First-principles data

1. elpasolite-type Cs$_2$NaAlF$_6$: WC computed smallest direct gap 6.823 eV
2. BaSrZnTeO$_6$ [F-43m]: hybrid DFT (HSE06) computed smallest direct gap 3.014 eV
3. LaInO$_3$ [P6$_3$/mmc], P = 8 GPa: EV93 computed smallest direct gap 3.172 eV
4. InGa5PAs5 [P3m1]: DFT-PBEsol (remark: doubtful: the gap is so narrow that the bands may be crossed or inverted) computed smallest direct gap 0.088 eV
5. GeTe2 [P21/c]: r2SCAN+D3(BJ) computed smallest direct gap 0.526 eV
6. CdHgZnSe$_3$ [Pmm2], in the unit cell of CdHgZnS$_3$: PBEsol0 computed smallest direct gap 1.846 eV
7. AgCu$_2$AsTe$_4$ [I-42m]: hybrid DFT (HSE06) (remark: doubtful) computed smallest direct gap 0.290 eV
8. CsKSb$_2$SSe$_3$ [P1], -2.25% biaxial strain parallel to (001): CAM-B3LYP computed smallest direct gap 4.867 eV
9. InAl$_2$SbAs$_2$ [Cm]: hybrid DFT (HSE06) computed smallest direct gap 1.519 eV
10. Ga$_3$P$_2$As [P3m1], -0.75% biaxial strain parallel to (0001): PBE0@PBE computed smallest direct gap 2.889 eV
11. SiSn [P6$_3$mc], -1.5% biaxial (0001) strain at constant perpendicular cell length: DFT (LDA) computed smallest direct gap 0.445 eV
12. RbHS [R3m]: DFT-PBEsol computed smallest direct gap 3.029 eV
13. SnCd2Hg2Se5 [I-4m2]: r2SCAN+SOC (remark: doubtful: the gap is so narrow that the bands may be crossed or inverted) computed smallest direct gap 0.334 eV
14. InGaO3 [Cmc21], +1.5% uniaxial strain along [100]: RS-DDH computed smallest direct gap 4.046 eV [experiment: unstrained InGaO3 (β-Ga2O3 type, C2/m): band gap = 3.3 eV (approximate)]
15. ScAuSi [F-43m]: hybrid DFT (HSE06) computed smallest direct gap 1.972 eV
16. KNaCdSe$_2$ [I-4m2]: hybrid DFT (HSE06) computed smallest direct gap 1.919 eV, hole conductivity effective mass (directional harmonic mean) 0.567 mₑ
17. PdS$_2$Cl$_6$ [P-1]: HSE12 computed smallest direct gap 3.549 eV
18. MgAu$_2$SiSe$_4$ [I-42m]: hybrid DFT (HSE06) computed smallest direct gap 0.811 eV
19. Na2SSnTe3Zn [Cm]: TASK computed smallest direct gap 0.966 eV
20. SnSe$_2$O$_6$ [P2$_1$/c]: DFT-PBEsol computed smallest direct gap 3.579 eV
21. In2PdClBr3 [Amm2]: evGW@r2SCAN computed smallest direct gap 3.243 eV
22. Sc$_2$FeRuIn$_2$ [Amm2]: N12-SX computed smallest direct gap 0.956 eV
23. Mg$_3$Cd$_3$Se$_5$Te [P3m1], -2.4% strain along the [0001] axis, no transverse cell relaxation: DFT (r2SCAN) computed smallest direct gap 1.124 eV
24. Y$_2$GeO$_5$ [Cmc2$_1$], +1% biaxial strain parallel to (001): r2SCAN+rVV10 computed smallest direct gap 2.888 eV
25. Ga$_4$Te$_3$Se [P3m1], P = 3 GPa: M08-HX computed smallest direct gap 3.509 eV
26. tetragonal PbTiO$_3$, +2% strain along the [100] axis, no transverse cell relaxation: GW (G₀W₀@PBEsol) computed smallest direct gap 3.875 eV
27. monoclinic ZrMo$_2$O$_8$ [C2/c], +2% strain along the [100] axis, no transverse cell relaxation: GW (G₀W₀@r2SCAN) computed smallest direct gap 4.662 eV
28. KInC$_2$O$_6$ [R-3]: evGW0@r2SCAN computed smallest direct gap 7.622 eV
29. ZnIn2GeO6 [R-3]: vdW-DF computed smallest direct gap 1.633 eV
30. Sn$_3$SeTe$_2$ [Immm], in the unit cell of Pb$_3$SeTe$_2$: hybrid DFT (HSE06) computed smallest direct gap 0.260 eV
31. Ba$_2$BiNbO$_6$ [C2/m], +1.6% strain along the [001] axis, no transverse cell relaxation: revM06 computed smallest direct gap 4.966 eV [experiment: Ba2BiNbO6 (double perovskite, R-3): smallest direct gap = 3.24 eV (film, UV-vis transmission and reflection)]
32. SnSiO4 [Cmmm], -1% uniaxial strain along [001]: DFT-PBEsol computed smallest direct gap 2.113 eV